First-principles data

## Li$_2$MgGeO$_4$ in Pc, No. 7
r2SCAN meta-GGA results
formation energy: -2.36 eV per atom

## S-bridged dimer configuration HO–Si(O)–S–Si(O)(O)–NH$_2$ with +0.5% applied strain
VASP (PBE, half hole) results
O 1s shift: -0.61 eV
Si 2p shift of the right atom: 2.81 eV

## Tl$_2$PdSe$_2$ in Pbam, No. 55
HSE06+D3 results
calculated band gap: 0.00 eV

## Ba$_2$SmSbO$_6$ in Fm-3m, No. 225
the free ion's multiplets results
free f ion's effective moment at 300 K: 1.6 μB

## LiCuTiF$_6$ in P312, No. 149
r2SCAN meta-GGA results
volume: 10.9 Å³ per atom

## KAcRh$_4$As$_4$ in P4/mmm, No. 123
r2SCAN+rVV10 results
bulk modulus: 73 GPa
shear modulus: 39 GPa
Young's modulus: 99 GPa

## CuI in F-43m, Te on I's site
the study of a defect (r2SCAN+rVV10, against HSE06's band edges) results
defect's formation energy in mid-gap, under the growth that favours it: -0.12 eV

## Ti$_3$B$_6$H in R3, No. 146
r2SCAN meta-GGA results
formation energy: -0.84 eV per atom

## Rh2InSi in Pmmn
r2SCAN meta-GGA results
formation energy: -0.69 eV per atom

## zinc-doped GaP with a dopant concentration of 10^16.8 cm⁻³, annealed at 500 °C after growth at 1000 °C, an anion share of 0 and a hydrogen partial pressure of 10^−2 bar
VASP (PBEsol with hybrid band edges) results
log10 of the holes per cm³: 16.78
log10 of the compensating charge per cm³: 13.07
log10 of the solubility per cm³: 19.00
supersaturation: -1.04 eV

## B2CPt2Sm in I4/mmm, tetragonal, hydrogen in an interstitial position
r2SCAN meta-GGA results
remark: 4f moments left out
binding energy of one added H atom: -1.16 eV
volume that one added H atom takes up: 2.8 Å³
change of the cell's net moment with one H atom added: 0.00 μB

## U$_2$N$_2$Te in P-3m1, No. 164
r2SCAN meta-GGA results
volume: 19.5 Å³ per atom
measured: U2N2Te (I4/mmm): volume 19.80 Å³/atom (diffraction)

## GdNiAs in P-6m2, No. 187
r2SCAN meta-GGA results
magnetic moment: 2.42 μB per atom

## Si-substituted ATO-type AlAsO$_4$ in the H form
Our DFT code (rVV10) results
binding of NH3: 140 kJ/mol
binding of PH3: 72.0 kJ/mol
density: 2.52 g/cm³
largest sphere that passes: 4.2 Å

## ZnSbO$_2$Cl in Cmcm, No. 63
r2SCAN+D4 results
magnetic moment: 0.00 μB per atom

## threefold vacancy beside Si and Al in polar HfO2 at Δμ(O) = −1.5 eV
VASP (PBEsol, Makov-Payne) results
relaxation energy of the first electron: 1.53 eV
optical depth of the first electron: 2.50 eV
correlation energy U: -0.544 eV
binding energy: 2.19 eV